r²SCAN gives LiNi2Ir [Cmmm] a crystallographic density Dx of 11.23 g cm⁻³, an energy relative to competing phases of 32 meV/atom, an E_coh per atom of 4.61 eV per atom and a density of states at the Fermi energy of 0.68 per eV per atom.

r²SCAN predicts that the (105) face of Mn3Co4Al [I4/mmm] has a WF of 4.05 eV.

r2SCAN+U predicts that BaTi2O5 (barium dititanate) [Pnma] has a cell volume per atom of 13.8 Å³/atom. When BaTi2O5 (C2) is measured, the volume is 12.70 Å³/atom (293 K, diffraction).

r²SCAN gives the (031) face of Y3Ru [Pnma] a WF of 3.10 eV.

PBEsol+DMFT at 600 K with a fixed double counting, paramagnetic predicts that V6W5Ir [Immm] has a calculated paramagnetic-phase band gap from dynamical mean-field theory of 0.0 eV, an effective mass enhancement from dynamical mean-field theory of 1.10, a γ per formula unit (DMFT) of 14.5 mJ/(mol K²), a maximum instantaneous local moment along a single axis (DMFT) of 1.78 Bohr magnetons and a largest persistent on-site moment along one axis in the paramagnetic DMFT solution of 0.10 Bohr magnetons.

r²SCAN gives Li2Cd2O3 [C2/m] a net spin moment of 0.00 μB/atom.

r²SCAN gives Ti2Fe4Al3 [P-3m1] an incompressibility of 159 GPa.

r2SCAN+U predicts that LuVO3 perovskite has a crystallographic density Dx of 8.31 g cm⁻³ and an energy relative to competing phases of -21 meV/atom.

r²SCAN predicts that Ba3Ta4O12 [Im-3m] has an elastic shear modulus of 121 GPa and an elastic modulus (E) of 302 GPa.

r2SCAN+rVV10 gives CaGeTe2 [P4/mmm] a formation energy from the elements of -0.92 eV per atom.

r²SCAN predicts that Ca2Zr3O8 [C2/m] has a calculated bandgap energy of 4.33 eV.

r²SCAN gives Sr5Al9 [R-3m] an incompressibility of 46 GPa.

r²SCAN gives Ge2Te3 [P-31m] a formation energy from the elements of -0.03 eV per atom.

HSE06, with r2SCAN's spin-orbit correction gives Cu2SiTe3 [Cc] a calculated cell absorber Eg of 0.72 eV.

r2SCAN+rVV10 gives SnSiTe3 [P-31m] an incompressibility of 26 GPa.

r2SCAN+rVV10 gives CePd2Ga3 [P6/mmm] an incompressibility of 117 GPa.

r²SCAN gives Y3CdN [Pm-3m] a cell volume per atom of 22.4 Å³/atom.

the RPA on a reaction (on r2SCAN's orbitals) gives Mg4Rh7P6 [Im-3m] a reaction energy ΔE_rxn for loss of magnesium as a solid in the random-phase approximation (RPA) of 1.13 eV per Mg atom.

an optimally tuned hybrid predicts that Ca3AlN3 [P21/c] has a calculated bandgap energy of 3.92 eV.

r²SCAN predicts that BaMo6S8 [R-3] has a calculated bandgap energy of 0.00 eV.

HSE06 predicts that orthorhombic barium digermanide has a calculated bandgap energy of 1.04 eV. Experimentally, it has a band gap of 1.0 eV (orthorhombic).

HSE06 gives Au2Sb3 [R-3m] a calculated bandgap energy of 0.00 eV.

r2SCAN+rVV10 predicts that Pt5InP [P4/mmm] has a cell volume per atom of 15.6 Å³/atom.

r2SCAN+U gives ordered Hf0.5Ti0.5O2 [P-1] a cell volume per atom of 10.9 Å³/atom.

r²SCAN gives Mg2ZnP2 [P3m1] a net spin moment of 0.00 μB/atom.

r2SCAN+rVV10 gives Sb2AsS2 [C2/m] an incompressibility of 34 GPa.

r²SCAN gives CuAl2-type diiron boride a largest local moment of 2.46 Bohr magnetons, a magnetisation μ0M of 1.97 T, an abs(P(EF)) of 58 % and a magnetic energy difference ΔE = E_other − EFM (lowest-energy other order) of 164 meV per magnetic atom. As measured, it has an ordered moment of 1.9 μB (tetragonal CuAl2-type, for Fe) and a saturation magnetisation of 1.51 T (293 K).

r²SCAN gives Mn2Pd3Sn [C2/m] (remark: the magnetic order is undecided) a net spin moment of 0.00 μB/atom.

r²SCAN gives the (10-10) face of Ca5Ir3O12 [P-62m] a surface energy of 0.97 J m⁻².

r²SCAN gives the (110) face of ScHfSi2 [P2_1/m] a WF of 3.71 eV.

r²SCAN predicts that the (01-12) face of Fe5Ge [P-3m1] has a surface energy of 2.06 J m⁻².

the RPA on formation and cohesion (on r2SCAN's orbitals) predicts that cubic Sc3In has a RPA atomization energy per atom of 3.83 eV per atom.